Computed values

When the ScHf3Pt2(110) surface (space group Pmc2_1) (film thickness 7.9 Å) is calculated with r2SCAN, the specific surface energy is 2.12 J m⁻².
When a neutral vacancy on the titanium sublattice (V_Ti) in Ti2PtSi2 (space group P4/mbm) (supercell of 30 atoms) is calculated with PBEsol, the DOS within ~0.4 eV of E_F is 0.579 states/eV per atom.
We ran r2SCAN+D3(BJ) on a sheet of CuZnBi (space group Cmcm) (1 layer) and found that its calculated electronic band gap is 0.00 eV.
When KCl2F (space group P4/mmm) is calculated with HSE12, the calculated electronic band gap is 4.59 eV.
We ran HSE06 on the RhPdZnAl(110) surface (space group P4mm) (film thickness 8.5 Å) and found that its calculated electronic band gap is 0.00 eV.
When TaW5Mo6 (space group Immm) is calculated with r2SCAN, the atomic volume is 15.9 Å³/atom.
When a neutral vacancy on the palladium sublattice (V_Pd) (site 2 of 3) in LaPd6Cu6 (space group C2/m) (pure-element reservoirs, 26-atom supercell) is calculated with BEEF-vdW (remark: doubtful: it includes the strain energy of another functional's geometry), the E_f is 1.15 eV.
When a sheet of Hf2Pt3S7Se3 (space group Cm) (1 layer) is calculated with HSE06+D3(BJ), the calculated direct gap E_g,dir is 1.570 eV and the harmonic mean of the directional hole effective masses is 0.261 mₑ.
We ran optB86b-vdW on the RuRh2Pt(100) surface (space group I4/mmm) (film thickness 5.7 Å) and found that its DOS within ~0.2 eV of E_F is 1.404 states/eV per atom.
We ran PBEsol on Rh4As4TeSe3 (space group R3) (remark: doubtful) and found that its mean clamped-ion dielectric constant is 22.48 and its directionally averaged long-wavelength refractive index is 4.742.
We ran PBEsol on substitutional oxygen on the fluorine site (O_F) in RuAgF6 (space group P-31c) (dopant: O, 8.33%) and found that its total spin moment per cell is 3 μ_B and its maximum spin magnetic moment on a single atom is 1.652 μ_B.
We ran r2SCAN on the BaPdSbO6(11-20) surface (space group P312) (film thickness 7.9 Å) and found that its vacuum work function is 6.60 eV.
We ran r2SCAN on the (110) surface of Mn2Au3Al (space group P4mm) (4.8 Å film) and found that its mean NN distance is 2.693 Å, its slab thickness d between the centres of the outermost atoms is 2.670 Å and its smallest interatomic separation is 2.668 Å.
When MnFeCo4Pd2Ni8 (space group Fmmm) is calculated with MACE-MPA-0 (machine-learned potential), the polycrystalline shear modulus in the Voigt-Reuss-Hill approximation is 94.60 GPa, the E_Hill is 242.8 GPa, the highest Γ-point phonon frequency of the simulation cell is 259.2 cm-1, the ΔH_mix relative to FeCo2PdNi4 (Pmmm) and MnCo2PdNi4 (Pmmm) is -0.297 meV atom⁻¹, the VRH Poisson's ratio is 0.283 and the longitudinal sound velocity v_l (polycrystalline) is 5.866 km s⁻¹.
When the (010) surface of TiPd (space group P21/m) (6.8 Å film) is calculated with PET-OMat-S (machine-learned potential) (remark: doubtful), the specific surface energy is 1.61 J m⁻².
We ran r2SCAN on lithium triniobate (LiNb3O8) (space group P2_1/c) and found that its atomic volume is 11.5 Å³/atom. In the lab, it shows a volume of 11.39 Å³/atom (diffraction).
When substitutional oxygen on the nitrogen site (O_N) (site 2 of 8) in In5Ga2AlN8 (space group P3m1) (1-in-24 replacement) is calculated with HSE06 (remark: doubtful: it includes the strain energy of another functional's geometry), the ΔE_sub is -2.06 eV.
When substitutional cobalt on the ruthenium site (Co_Ru) in YRuIn3 (space group Pm-3m) (1-in-6 replacement) is calculated with HSE06, the DOS within ~0.4 eV of E_F is 0.345 states/eV per atom.
When a neutral vacancy on the strontium sublattice (V_Sr) (next to 3 La, 12 Pt and 1 Sr) in Sr3LaPt8 (space group Cm) (pure-element reservoirs, 36-atom supercell) is calculated with HSE06 (remark: doubtful: it includes the strain energy of another functional's geometry), the E_f is 1.33 eV.
We ran r2SCAN on Cs6Li9SBr14 (space group Cm) and found that its maximum spin magnetic moment on a single atom is 0.573 μ_B.
We ran r2SCAN on substitutional calcium on the yttrium site (Ca_Y) in YGa5Al (space group P4/mmm) (dopant: Ca, 25%) and found that its average of the 14 shortest interatomic distances from the doping site is 3.103 Å and its relative change in volume per atom is 0.161 %.
We ran r2SCAN on Se substituting for I (site 1 of 2) in CsCrI3 (space group Pbcn) (1 in 24) and found that its total spin moment per cell is 31 μ_B and its maximum spin magnetic moment on a single atom is 3.807 μ_B.
We ran PBEsol+DMFT on Cs2NaVI6 (space group P-3m1) and found that its maximum dynamically screened moment of a d shell in the paramagnetic state is 2.181 μ_B and its maximum short-time (τ = 0) d-shell moment is 2.434 μ_B.
When the PtTe5(100) surface (space group P2/m) (film thickness 10.2 Å) is calculated with r2SCAN, the DOS within ~0.2 eV of E_F is 0.571 states/eV per atom.